Computed values

wurtzite InP (space group P6_3mc) | PET-OMAD-S (machine-learned potential) | cell volume per atom: 25.4 Å³/atom [measured: InP (F-43m): volume = 25.41 Å³/atom (diffraction)]
(11-20) WZrC2 surface (space group P-6m2), d_slab = 7.6 Å | PBEsol | electron work function: 3.45 eV
PbGe (space group F-43m), Sb-on-Ge substitution, 1/16 substitution | PBE | cell parameter a: 6.480 Å | average distance from the dopant site to its 4 nearest neighbors: 2.985 Å | relative change in mean atomic volume: 1.905 %
GaAlLa12As2 (space group I4/mmm) | PBE | density ρ: 6.692 g cm⁻³ | average nearest-neighbor distance: 3.448 Å | cell parameter a: 6.947 Å | unit-cell edge length c: 19.67 Å | mean nearest-neighbour (NN) distance of gallium for a coordination number of 12: 3.496 Å | mean nearest-neighbour (NN) distance of aluminum for a coordination number of 12: 3.499 Å